First-principles data

Task: estimate the r²SCAN result for 1T-NbTe$_{2}$ (-2.4% uniaxial strain along [11-20]).
Answer: calculated VBM–CBM gap 0.00 eV
In the lab, unstrained NbTe2 (C2/m) shows a band gap of 0 eV (a metal, no gap).

Task: estimate the r²SCAN result for Co$_{3}$Fe$_{3}$Ni (space group I4mm, #107) (+2.4% biaxial strain in the (110) plane).
Answer: calculated VBM–CBM gap 0.00 eV

Task: estimate the r²SCAN result for CaCrRh2 (space group P4/mmm) (at 12 GPa).
Answer: calculated VBM–CBM gap 0.00 eV

Task: estimate the HSEsol result for chalcopyrite As$_{2}$SiZn (-1.2% biaxial strain in the (110) plane).
Answer: calculated VBM–CBM gap 1.60 eV
As measured, unstrained As2SiZn (chalcopyrite, I-42d) has a band gap of 1.7 eV (298 K).

Task: estimate the HSE06+D3(BJ) result for CuLuP$_{2}$Se$_{6}$ (space group P-31c, #163).
Answer: calculated VBM–CBM gap 1.88 eV

Task: estimate the WC result for Li$_{2}$NbS$_{4}$V (space group P-6m2, #187).
Answer: calculated VBM–CBM gap 0.32 eV

Task: estimate the optB88-vdW result for PtS$_{4}$Ta (space group P2/m, #10) (at 1 GPa).
Answer: calculated VBM–CBM gap 0.00 eV

Q: What does HSE give for ordered Pd$_{4}$Te$_{0.5}$S$_{0.5}$ (space group P-4, #81) (+1.5% shear strain between [110] and [001])?
A: The calculated VBM–CBM gap is 0.00 eV.

Q: What does DD-RSH-CAM give for C14H8S2 (space group P21/c) (at 8 GPa)?
A: The calculated VBM–CBM gap is 3.16 eV.

Q: What does rev-vdW-DF2 give for Mn$_{2}$Ni$_{2}$PdPt (space group P4/mmm, #123)?
A: The calculated VBM–CBM gap is 0.00 eV.

Q: What does PBE0-1/3 give for Br$_{3}$Mn (space group R-3, #148) (no spin)?
A: The calculated VBM–CBM gap is 4.15 eV.

Task: estimate the HSE result for BeMg2Zn2SeTe4 (space group Cm).
Answer: calculated VBM–CBM gap 2.27 eV